Benchmark for P3N3Br3F3 (Cmc21)

### Volume
| source | value | notes |
|---|---|---|
| experiment | 21.12 Å³/atom | diffraction |
| r2SCAN+D4 | 20.13 Å³/atom | calculated |
| r2SCAN+rVV10 | 19.69 Å³/atom | calculated |